Calculated properties

Ba<sub>2</sub>ZrTiO<sub>6</sub> in Amm2 was studied in vdW-DF-C09, where its computed E<sub>g</sub> equals 2.66 eV. Experimentally, Ba2ZrTiO6 (alloy, Pm-3m) has a band gap of 3.3 eV (diffuse reflectance). Within GGA-PBE, Co<sub>2</sub>NiGaN in P4/mmm is found to have a computed E<sub>g</sub> of 0.00 eV. Pb2ZrTiS6 in Amm2 was studied in rSCAN, where its CBM effective mass equals 0.50 m₀. Within GGA-PBEsol, ScHfMn<sub>4</sub> in F-43m is found to have a volume per atom of 13.5 Å³/atom. BiSbN<sub>2</sub>Cl<sub>2</sub> in Cmmm was studied in SevenNet-l3i5 (machine-learned potential), where its E<sub>form</sub> equals 0.15 eV/atom. Within GGA-PBEsol, TaWRu<sub>2</sub> in Pmmm is found to have a lowest optical-branch frequency at the BZ center (negative for an imaginary mode) of 65.14 1/cm. Within HSE, a 2D slab of CoI<sub>2</sub> is found to have a computed E<sub>g</sub> of 0.00 eV. Ba<sub>3</sub>ZrTi<sub>2</sub>O<sub>9</sub> in P4/mmm (-2.4% biaxial strain in the (001) plane) was studied in GGA-PBEsol, where its unit-cell edge length a equals 3.962 Å, its c-axis length equals 12.27 Å, its calculated density equals 6.406 g/cm^3, its mean NN distance equals 2.142 Å, its shortest Ti–X distance (X in the first shell) equals 1.968 Å and its maximum first-shell Ti–neighbour separation r<sub>max</sub> equals 1.997 Å. Within LDA, GaS in P-6m2 (-1.5% biaxial strain in the (0001) plane) is found to have a computed E<sub>g</sub> of 1.47 eV. When unstrained GaS (phase not stated) is measured, the band gap is 2.5 eV (indirect, bulk). InAlN<sub>2</sub> in P3m1 (+1% biaxial strain in the (0001) plane) was studied in GGA-PBE (remark: without LO-TO splitting), where its highest-frequency Γ mode without LO–TO splitting equals 680 1/cm. PbCdS<sub>2</sub> in P3m1 (at 2 GPa) was studied in PBE0@PBE, where its computed E<sub>g</sub> (direct) equals 3.176 eV. Within GGA-PBEsol, SiGe in I-4m2 (+3% uniaxial strain along [110], other dimensions held) is found to have a mean NN distance of 2.415 Å, a shortest Si–X distance (X in the first shell) of 2.394 Å and a maximum first-shell Si–neighbour separation r<sub>max</sub> of 2.423 Å. L12 Cu<sub>3</sub>Al in Pm-3m was studied in r²SCAN, where its volume per atom equals 12.1 Å³/atom. Ta2NbSi6 in C222 (+2.25% shear strain between [100] and [001]) was studied in GGA-PBE, where its mean NN distance equals 2.581 Å, its shortest Nb–X distance (X in the first shell) equals 2.602 Å and its maximum first-shell Nb–neighbour separation r<sub>max</sub> equals 2.844 Å. CdMg<sub>2</sub>ZnO<sub>4</sub> in Amm2 (+1.2% biaxial strain in the (001) plane) was studied in GGA-PBEsol, where its E<sub>strain</sub> equals 1.940 meV/atom and its average in-plane normal stress (+ tensile, − compressive) equals 2.033 GPa. Zr<sub>2</sub>Ti<sub>2</sub>VN<sub>5</sub> in R-3m (-1.6% biaxial strain in the (0001) plane) was studied in GGA-PBEsol, where its volume per atom equals 9.9 Å³/atom. Al<sub>3</sub>BSb<sub>2</sub>As<sub>2</sub> in Pmm2 was studied in SevenNet-0 (machine-learned potential), where its volume per atom equals 23.4 Å³/atom. Within GGA-PBEsol, Mn<sub>3</sub>Co<sub>3</sub>Pt<sub>2</sub> in P4mm (+2% biaxial strain in the (001) plane) (remark: not the ground state) is found to have a magnetization M of 2.06 μ_B/atom. Within GGA-PBE, BaBPF<sub>10</sub> in P-62m (+1% biaxial strain in the (0001) plane) is found to have a unit-cell edge length a of 10.71 Å, a c-axis length of 6.161 Å, a calculated density of 3.005 g/cm^3, a mean NN distance of 1.634 Å, a shortest Ba–X distance (X in the first shell) of 2.673 Å and a maximum first-shell Ba–neighbour separation r<sub>max</sub> of 3.029 Å. In the lab, unstrained BaBPF10 (P-62m) shows a = 10.225, c = 6.154 Å (single crystal, 200 K, single-crystal X-ray diffraction). Within PET-MAD-S 1.6 (machine-learned potential), SnSi<sub>5</sub>C<sub>3</sub>Ge<sub>3</sub> in P3m1 is found to have an E<sub>form</sub> of 0.20 eV/atom. CsCl-type LaZn in Pm-3m was studied in rSCAN, where its volume per atom equals 26.4 Å³/atom. In the lab, LaZn (Pm-3m) shows a volume of 26.37 Å³/atom (diffraction). Within PET-OMat-S+D3(BJ) (machine-learned potential), CaMgSi in Pnma (+2.4% uniaxial strain along [001]) is found to have a lowest optical-branch frequency at the BZ center (negative for an imaginary mode) of 120.8 1/cm. Within PBEsol+D3(BJ), GaAlAsBi in Pmm2 (+2% uniaxial strain along [001], other dimensions held) is found to have a computed E<sub>g</sub> of 0.00 eV. Within rev-vdW-DF2, GaBNP in P3m1 (on the lattice of AlBNP) is found to have a mean NN distance of 1.936 Å and an average Ga-site bond length (first coordination sphere) of 2.242 Å.